First-principles data

Crystal  Space group  System  observed  Functional  Remark  Result
Ca$_5$B$_3$O$_9$F  Cm  +1.5% axial strain in the [010] direction  -  PBEsol  -  energy relative to the unstrained cell 1.084 meV/atom; uniaxial stress, positive in tension 1.869 GPa
Mg$_4$Zn$_3$O$_7$  I4/mmm  ε$_{biax}$ = -4.5% in the (001) plane, all other strains zero  -  r2SCAN  -  mean distance to the nearest neighbour 2.019 Å; shortest distance from Zn to its first shell of neighbours 2.019 Å; longest distance from Zn to its first shell of neighbours 2.196 Å
niobium disulphide (NbS$_2$)  R$\bar{3}$m  (0001) biaxial strain, ε = -1.5%  -  HSE06+D3(BJ)  -  density of states within about 0.2 eV of the Fermi level 0.409 states/eV per atom; mean Fermi velocity 6.166 10⁵ m/s; energy relative to the unstrained cell 5.796 meV/atom; mean in-plane stress, positive in tension -3.484 GPa
Zn$_4$TaNbN$_6$  Cm  -  -  PBEsol  -  calculated band gap 2.0 eV
TaVSn  Imma  -  -  r2SCAN+SOC  -  volume 17 Å³ per atom
ScAlN$_2$  C2/m  -  -  mBJ  -  calculated smallest direct gap 3.677 eV
ZnAlBTe$_4$  I$\bar{4}$  -  -  PBEsol  -  calculated smallest direct gap 1.711 eV
pyrite iron(II) disulfide  -  -  -  PBEsol+DMFT  -  largest lasting moment of a d shell in the paramagnet 0.024 μB; largest instantaneous moment of a d shell 1.430 μB
cubic perovskite BTO  -  -  volume 12.89 Å³/atom (diffraction)  r2SCAN  -  volume 13 Å³ per atom
Ag$_3$BiSe$_4$  P$\bar{4}$3m  -  -  WC  -  volume 27 Å³ per atom
HfNb$_5$  Cmmm  -  -  PBEsol  -  elastic Debye temperature 232.4 K
GaBP$_2$  R3m  -  -  PBEsol on HSE06 bands with spin–orbit coupling  doubtful  hole mobility at 300 K (along c) 268.4 cm²/(V s)